lanthanum lutetium oxide (LaLuO3) [P-3m1], V_O[0] center (12-fold site), 30-atom supercell, referenced to the pure elements by SevenNet-0 (machine-learned potential) -> E_f 6.16 eV
TiCrH [Amm2] by PET-OMat-S (machine-learned potential) -> K0 169 GPa
ordered W0.5Mo0.5Te2 [Pmma], sheet, 1 ML by revTPSS -> E_vac − E_CBM 3.72 eV
WMoSe2S2 [P3m1], Bi substituting for Se (next to 3 W), 1 in 8 by HSE06 (remark: doubtful) -> total magnetization of the cell 0.500 Bohr magnetons, largest atomic spin magnetic moment 0.092 Bohr magnetons
rhombohedral GeSe by LDA -> elastic stiffness coefficient c44 46.97 GPa, isotropic Poisson ratio (VRH) 0.231, polycrystalline longitudinal sound velocity 4.204 km/s, polycrystalline shear wave velocity 2.485 km/s, Debye temperature (elastic) 295.6 K
(0001) alpha-quartz SiO2 surface [P3_221], 18.4 Å thick layer by HSE06@PBE -> calculated smallest direct gap 5.586 eV; vs experimental value: bulk SiO2 (P42/mnm): optical gap = 8.75 eV (single crystal, 290 K, optical absorption threshold)
RbKBrI [R3m], Br_I[0] center, 28-atom supercell, referenced to the pure elements by SevenNet-l3i5 (machine-learned potential) -> E_f -0.45 eV
MgZn4S3Se2 [R3m], Cl_S center (next to 1 Mg and 3 Zn), dopant: Cl, 16.7% by PBE -> calculated widest band gap in the vicinity of the Fermi level 0.445 eV, calculated HOMO-LUMO gap 0.000 eV